We ran PBE on La3Si2N3O4 (Immm, orthorhombic) ((001) in-plane biaxial strain of +1.5%) and found that its hole mass (harmonic mean over directions) is 0.972 m_e, its energy relative to the unstrained cell is 5.114 meV/atom and its mean in-plane stress, positive in tension is 4.362 GPa. When HfVS4 (P-6m2) (no spin) is calculated with PBE+D3(BJ), the volume is 18.8 Å³ per atom. We ran PBE on Si3C2Ge (P3m1, trigonal) and found that its density of states within about 0.2 eV of the Fermi level is 0.222 states/eV per atom. We ran PET-OMAD-S (machine-learned potential) on HfW2TiO8 (Cmm2, orthorhombic) ((001) in-plane biaxial strain of -1.5%) and found that its energy relative to the unstrained cell is 4.663 meV/atom and its mean in-plane stress, positive in tension is -4.362 GPa. We ran r2SCAN on HfNbO4 (R-3m, rhombohedral) (+3.6% [0001] uniaxial strain) and found that its volume is 10.6 Å³ per atom. We ran PBEsol on Li3Al2As2 (C2/m, monoclinic) and found that its density of states within about 0.2 eV of the Fermi level is 0.261 states/eV per atom. We ran PBE on HfZr3O8 (P-42m) and found that its calculated smallest direct gap is 4.249 eV. When ThP2C (R-3m) is calculated with PBEsol, the density of states within about 0.4 eV of the Fermi level is 0.470 states/eV per atom. When unstrained SiO2 (quartz, P3121) is measured, the static permittivity is 4.58. When α-quartz SiO2 (P3221) (-1.5% biaxial strain in the (0001) plane) is calculated with PBEsol, the static dielectric constant is 4.7. Experiment gives PbFe0.5Nb0.5O3 (alloy, rhombohedral perovskite, R3) an ordered moment of 2.55 μB (polycrystal, for Fe, 4.2 K, neutron diffraction). When Pb2FeNbO6 (P4/mmm, tetragonal) is calculated with HSEsol, the largest spin moment on one atom is 4.250 μB. We ran rev-vdW-DF2 on Al2Se2Te (R3m, rhombohedral) (fixed Ga2Se2Te cell) and found that its density of states within about 0.2 eV of the Fermi level is 0.208 states/eV per atom. When AlBNP (P3m1, trigonal) is calculated with PBE, the formation energy is -0.80 eV per atom. When Pb3HfTi2O9 (P4mm) is calculated with MACE-MPA-0 (machine-learned potential), the bulk modulus is 69 GPa. We ran MACE-MPA-0+D3(BJ) (machine-learned potential) on Mo2S3Te (Imm2, orthorhombic) ((010) in-plane biaxial strain of +2.25%) and found that its energy relative to the unstrained cell is 15.12 meV/atom and its mean in-plane stress, positive in tension is 5.123 GPa. We ran MS2 on WTa3SeTe7 (Pm, monoclinic) and found that its density of states within about 0.4 eV of the Fermi level is 0.516 states/eV per atom. When a 2D form of BAs is calculated with PBE, the ionization energy is 4.97 eV. When Mg3Zn4O7 (R3m) is calculated with rigid-ion Morse (force field) (remark: without LO-TO splitting), the highest zone-center phonon is 705 cm⁻¹. When AuCl (P42/ncm, tetragonal) is calculated with PBE+D3(BJ) (remark: doubtful), the hole mass (harmonic mean over directions) is 0.744 m_e. Experiment gives LaHg (Pm-3m) a volume of 28.85 Å³/atom (diffraction). When CsCl-type LaHg (Pm-3m, cubic) is calculated with PBE, the volume is 30.3 Å³ per atom. We ran RPBE on WRuO4 (Cmmm) (at 8 GPa) and found that its density of states within about 0.2 eV of the Fermi level is 0.478 states/eV per atom. We ran PBE on a sheet of ScGe2SbS5 (remark: doubtful) and found that its ionization energy is 6.59 eV. When FeSe (Cmme, orthorhombic) is calculated with LAK, the largest spin moment on one atom is 2.876 μB. When InGaSe3 (R32, rhombohedral) is calculated with r2SCAN+D3(BJ)-ATM, the volume is 23.4 Å³ per atom. In experiments on PtMn (P4/mmm), the volume is 13.79 Å³/atom (diffraction). When CuAu-I-type PtMn is calculated with PBEsol, the volume is 13.9 Å³ per atom. When LiIrAu (Imma, orthorhombic) (-3.6% uniaxial deformation along [100], cell otherwise fixed) is calculated with PBEsol, the mean distance to the nearest neighbour is 2.619 Å, the shortest distance from Ir to its first shell of neighbours is 2.349 Å and the longest distance from Ir to its first shell of neighbours is 2.648 Å. When ScGaSi2O7 (C2, monoclinic) (fixed ScInSi2O7 cell) is calculated with LDA, the calculated smallest direct gap is 3.478 eV. When Fe6GaSn (P4/mmm, tetragonal) (+0.75% shear deformation between [100] and [001]) is calculated with PBEsol, the mean distance to the nearest neighbour is 2.542 Å, the shortest distance from Sn to its first shell of neighbours is 2.617 Å and the longest distance from Sn to its first shell of neighbours is 2.659 Å. We ran SevenNet-l3i5 (machine-learned potential) on PdNi3Ge2Si2 (Pm, monoclinic) and found that its volume is 13.6 Å³ per atom. We ran PBE on TiNbC2 (P4/mmm) and found that its density of states within about 0.2 eV of the Fermi level is 0.325 states/eV per atom and its mean Fermi velocity is 6.201 10⁵ m/s. When GeSiO4 (C2221, orthorhombic) (+2% uniaxial deformation along [001], cell otherwise fixed) is calculated with PBEsol, the electron effective mass is 0.53 electron masses. We ran PBEsol on Pb3ZrTi2O9 (Cmmm) and found that its formation energy is -2.44 eV per atom. When GaAl3O6 (R3, rhombohedral) (-3% uniaxial deformation along [0001], cell otherwise fixed) is calculated with PBE, the mean distance to the nearest neighbour is 1.871 Å, the shortest distance from Al to its first shell of neighbours is 1.864 Å and the longest distance from Al to its first shell of neighbours is 1.978 Å.